First-principles data

Mo2N (I41/amd); r²SCAN+rVV10; formation energy -0.4 eV per atom; vs measured: formation enthalpy -81.9 kJ/mol, or -0.283 eV per atom (at 298 K, by combustion calorimetry)
CTe2 (Pbcn), at 2 GPa; hybrid DFT (HSE06); theoretical smallest direct gap 0.784 eV
β-RuTa, at 1.5 GPa; LAK; density of states within about 0.2 eV of the Fermi level 1.522 states/eV per atom; mean Fermi velocity 3.389 10⁵ m/s
Pt₂MnMgN (P4/mmm); MACE-MPA-0 (machine-learned potential) (remark: not the ground state); volume 14 Å³ per atom
FeIr₃ (Cmcm); DFT (PBEsol); lattice constant a 5.379 Å; lattice constant b 9.297 Å; lattice constant c 4.273 Å; density 19.66 g/cm³; mean distance to the nearest neighbour 2.623 Å; shortest distance from Ir to its first shell of neighbours 2.623 Å; vs measured: FeIr3 (chengdeite, Pm-3m): density 19.3 g/cm³ (X-ray density)
RhZrHf₄ (P4/mmm); PBEsol+DMFT; largest lasting moment of a d shell in the paramagnet 0.068 μB; largest instantaneous moment of a d shell 1.224 μB; mass enhancement of the quasiparticles 1.012
C₈H₆S₂ (P2₁/c); rVV10 (remark: doubtful); hole mass (harmonic mean over directions) 4.005 m_e
In₃BAs₄ (Cm); DFT (PBEsol); volume 24 Å³ per atom
AuGe4P2 (C2/m); SevenNet-0 (machine-learned potential); volume 20 Å³ per atom
Ag₉NTe₃ (Pm3̄m); DFT (r2SCAN); Poisson's ratio (Hill average) 0.429; longitudinal speed of sound in a polycrystal 3.145 km/s; transverse speed of sound in a polycrystal 1.108 km/s; elastic Debye temperature 135.8 K
Cd₅MgSeTe₅ (P3m1); DFT (r2SCAN); formation energy -0.7 eV per atom
IrMnMoGe (F4̄3m); DFT (PBEsol) (remark: doubtful); bulk modulus 248 GPa
AlCu₂Pd (P4/mmm); MACE-MPA-0 (machine-learned potential); elastic constant C44 83.29 GPa; Poisson's ratio (Hill average) 0.344
MoCdF₆ (R3̄), +1.6% biaxial strain in the (0001) plane; r²SCAN+rVV10; largest spin moment on one atom 1.278 μB; energy relative to the unstrained cell 0.687 meV/atom; mean in-plane stress, positive in tension 0.466 GPa
FeCu₇ (Fm3̄m); LDA (VWN) (remark: not the ground state); magnetic moment 0.3 μB per atom
B3AlNP3 (Amm2); SevenNet-0 (machine-learned potential); formation energy -0.4 eV per atom